Computed values

compound  symmetry  case  lab value  theory  remark  result
BaTiO₃  Amm2, #38  -  BaTiO3 (P4mm): band gap 3.3 eV (n-type)  DD-RSH-CAM  -  calculated largest eigenvalue gap in the neighborhood of the Fermi level 4.706 eV; calculated E_gap (HOMO-LUMO) 4.706 eV
In₃BiTe₄  I4/mmm, #139  point defect V_In⁰ (site 2 of 2), 32 atoms per supercell  -  r²SCAN  -  average outward displacement of the defect's nearest neighbors 0.082 angstrom; greatest distance moved by any host atom 0.127 angstrom
Pd₅Zn₆  C2/m, #12  point defect Ni_Pd (site 3 of 3), 1 out of 15  -  r²SCAN  -  lattice parameter a 7.194 angstrom; b 12.87 angstrom; length of lattice vector c 4.309 angstrom; mean dopant-site bond length (CN = 14) 2.746 angstrom; ΔV_atom/V_atom -0.855 %
Ca2MgPt2  Immm  (100) surface, 8.6 Å film  -  MGGAC  -  work function 3.26 eV
Co₁₀Ni₃Pt₃  Imm2, #44  -  -  LDA  -  DOS within ~0.4 eV of E_F 1.207 states/eV per atom; spin polarization P close to the Fermi level -57.34 %; max. atomic spin moment m_s 1.679 μB
SrMg2PtGe  I4mm  (100) surface, 6.6 Å film  -  HSE  -  DOS within ~0.2 eV of E_F 0.409 states/eV per atom
YCuAs2  C2/m  Si substituting for As (4-fold site), 1 in 16  -  GGA-PBEsol  doubtful: the cells may differ in a second way, such as a distortion that only some of them made, so their differences needn't come from the stated change  energy of substitution 0.99 eV
tetragonal BaO₂  -  point defect Hf_Ba, 1 out of 16  -  WC  doubtful: the cells may differ in a second way, such as a distortion that only some of them made, so their differences needn't come from the stated change  total spin moment per cell 2 μB; max. atomic spin moment m_s 0.600 μB
MgO2  Pa-3  Zr substituting for Mg, 1 in 8  MgO2 (Pa-3): optical gap 4.41 eV (nanostructure, UV-Vis absorption)  r²SCAN  -  calculated largest eigenvalue gap in the neighborhood of the Fermi level 2.560 eV; calculated E_gap (HOMO-LUMO) 2.560 eV
BaInAs  Pnma, #62  point defect P_As, P doping level: 25%  -  GGA-PBEsol  -  DOS within ~0.4 eV of E_F 0.229 states/eV per atom
HfZrAuAg  P4mm, #99  point defect Au_Zr⁰, vs. pure elements, 32 atoms/cell  -  r²SCAN  -  formation energy 0.71 eV
Nb2Pt2S6TeSe  Cm  -  -  LDA  -  DOS within ~0.4 eV of E_F 0.405 states/eV per atom
(100) Pd₄Au₃Sn surface  I4/mmm, #139  slab thickness = 4.2 Å  -  GGA-PBEsol  -  work function 5.02 eV
Rb₂NaHgF₆  Fm3̄m, #225  point defect Cd_Hg, 1 out of 4  -  HSE  doubtful: the cells may differ in a second way, such as a distortion that only some of them made, so their differences needn't come from the stated change  DOS within ~0.4 eV of E_F 0.375 states/eV per atom
Si₄As₃NO₂  P1, #1  -  -  r²SCAN  -  volume 18.0 Å³ per atom
CaAg2In2  Fmmm  Ga substituting for In (5-fold site), 1 in 12  -  GGA-PBEsol  -  energy of substitution -0.17 eV
(100) ordered Ga₀.₈Al₀.₂Sb surface  I4̄, #82  slab thickness = 14.5 Å  -  WC  -  CBM depth below vacuum 4.04 eV
(010) CuZnGaSe₃ surface  Cm, #8  slab thickness = 4.0 Å  -  r2SCAN+rVV10  -  calculated E_gap 1.84 eV
(101) La₂Zr₂O₅Te₂ surface  I4/mmm, #139  slab thickness = 12.2 Å  -  r2SCAN+D3(BJ)-ATM  -  CBM depth below vacuum 1.96 eV
Mg₂ScSn₃  -  (100) slab, ~9 Å slab cut parallel to {110} of the tetragonal parent structure, with In occupying the outermost Mg sites  -  GGA-PBEsol  -  DOS within ~0.2 eV of E_F 0.532 states/eV per atom
GaAl₄P₂Sb₂As  C2, #5  -  -  MACE-MPA-0 (machine-learned potential)  -  formation energy from the elements -0.34 eV atom⁻¹
Sr6Se2TeS3  Cm  -  -  GGA-PBEsol  doubtful: it relaxed to a cell whose proportions differ from the given one's by over 8%  calculated E_gap 1.77 eV
RhPtAg  P4/nmm, #129  point defect Ni_Pt, Ni doping level: 25%  -  GGA-PBEsol  -  DOS within ~0.4 eV of E_F 1.011 states/eV per atom
Fe₆CoGe  P4/mmm, #123  -  -  optB86b-vdW  -  DOS within ~0.4 eV of E_F 0.896 states/eV per atom; spin polarization P close to the Fermi level -18.85 %; max. atomic spin moment m_s 2.334 μB